When KSbSe₂ (P2/c, monoclinic) (-4.5% biaxial strain in the (100) plane) is calculated with DFT-PBE, the lowest optical phonon at the zone centre (negative if imaginary) is 24.56 cm⁻¹.
When CuAlTi₂O₆ (R3, rhombohedral) (-2.25% biaxial strain in the (0001) plane) is calculated with rev-vdW-DF2 (remark: doubtful), the electron effective mass is 2.82 electron masses.
When niobium arsenide (I4₁md, tetragonal) is calculated with SevenNet-0 (machine-learned potential), the lowest optical phonon at the zone centre (negative if imaginary) is 107.3 cm⁻¹.
When Li₂AsPS₆ (Cm, monoclinic) (+2% biaxial strain in the (100) plane) is calculated with DFT (r2SCAN) (remark: doubtful), the hole mass (harmonic mean over directions) is 1.142 m_e.
When Sc₂PbZrO₆ (Pmn2₁, orthorhombic) is calculated with DFT-PBE, the calculated band gap is 3.1 eV.
We ran DFT-PBE on ordered Hf₀.₅Zr₀.₅Ge₀.₅Si₀.₅O₄ (I4̄, tetragonal) (+2.25% uniaxial strain along [100]) (remark: doubtful) and found that its electron effective mass is 1.53 electron masses.
We ran GW (G₀W₀@PBE) on 1T-SnSSe and found that its calculated smallest direct gap is 1.836 eV.
Experiment gives unstrained SiC (α, P63mc) an electron mass of 0.6 m_e (averaged effective mass). We ran DFT-PBEsol on 19H-silicon carbide (+4.5% uniaxial strain along [0001]) and found that its electron effective mass is 0.41 electron masses.
When Sn₂Sb₂Se₅ (Cm, monoclinic) is calculated with DFT-PBE, the volume is 29 Å³ per atom.
Experiment gives TaC (Fm-3m) a formation enthalpy of -144.1 kJ/mol (compiled thermochemical value). When B1 tantalum carbide is calculated with revPBE, the formation energy is -0.7 eV per atom.
We ran PET-OMat-S (machine-learned potential) on MoNi₂Al (Fm3̄m, cubic) and found that its formation energy is -0.2 eV per atom.
We ran DFT-PBE on Sr₂TiRuO₆ (P4/mmm, tetragonal) and found that its formation energy is -2.5 eV per atom.
When VMo₄Si₁₀ (I4/mmm, tetragonal) (at 2.5 GPa) is calculated with PET-OMAD-S (machine-learned potential), the volume is 13 Å³ per atom.
When ordered Sn₀.₂₅Si₀.₂₅Ge₀.₅ (R3m, rhombohedral) (+0.8% biaxial strain in the (0001) plane) is calculated with MACE-MPA-0 (machine-learned potential), the energy relative to the unstrained cell is 1.166 meV/atom and the mean in-plane stress, positive in tension is 0.907 GPa.
We ran DFT (LDA) on an ultrathin sheet of Re₃Se₅S and found that its magnetic moment is 0.0 μB per atom.
We ran PET-OMat-S (machine-learned potential) on zinc germanium nitride (R3m, rhombohedral) and found that its elastic constant C44 is 68.91 GPa.